Calculated properties

cesium thorate [Cmcm] by r2SCAN+rVV10 -> formation energy -2.69 eV/atom
TiNaS₄ [P2₁/c] by r2SCAN+rVV10 -> formation energy -1.14 eV/atom
Cd₃Na₁₄Sb₄O₂₀ [P1̄] by r2SCAN -> formation energy -1.71 eV/atom
lead metastannate [Ima2] by r2SCAN -> formation energy -1.57 eV/atom
lithium disilicate [Pbcm] by r2SCAN -> formation energy -2.83 eV/atom [measured: Li2Si2O5 (phase not stated): formation enthalpy = -602.5 kcal/mol (298 K)]
Sc2TaGaC2 [P63/mmc] by r2SCAN -> formation energy -0.74 eV/atom
BeBa₂S₂F₂ [Ibam] by r2SCAN+rVV10 -> formation energy -2.85 eV/atom
Pd₃Th [R3̄m] by r2SCAN -> formation energy -0.95 eV/atom [measured: Pd3Th (P63/mmc): formation enthalpy = -344 kJ/mol (give or take 0.033, by high-temperature direct synthesis calorimetry)]
Er3Si5 [P-62m] by r2SCAN -> formation energy -0.70 eV/atom
LaYB₂O₆ [R3̄] by r2SCAN -> formation energy -3.32 eV/atom
Bi₆Pb₃Ca₃Te₁₆ [R3̄m] by r2SCAN -> formation energy -0.60 eV/atom
Ta₄Ti₆Hg₄O₂₅ [P2/c] by r2SCAN+U -> formation energy -2.72 eV/atom
MoRbSbO₆ [Ima2] by r2SCAN -> formation energy -1.97 eV/atom
Ca2Fe2O5 [P-3m1] by r2SCAN+U -> formation energy -2.38 eV/atom [measured: Ca2Fe2O5 (Pnma): formation enthalpy = -2.4636 eV/atom (298 K)]
Bi₇Ru₂La₈ [R3̄m] by r2SCAN -> formation energy -0.88 eV/atom
CsY2AgSe4 [Cmcm] by r2SCAN+rVV10 -> formation energy -1.71 eV/atom
Ga₄VTi₃ [Pmma] by r2SCAN -> formation energy -0.47 eV/atom
lanthanum oxysulfate [C2/c] by r2SCAN -> formation energy -2.96 eV/atom
Zr₁₆Mn₃CoCa₁₂O₄₈ [P1] by r2SCAN -> formation energy -3.39 eV/atom
ZrWTeO8 [P1] by r2SCAN -> formation energy -2.15 eV/atom
AgBa₂LiTe₂F₂ [Pccm] by r2SCAN -> formation energy -2.40 eV/atom
Au2SiS3 [P-1] by r2SCAN -> formation energy -0.41 eV/atom
monoclinic bismuth scandate by r2SCAN -> formation energy -2.54 eV/atom
Ba2Pd9Hg [P-6m2] by BEEF-vdW -> formation energy -0.40 eV/atom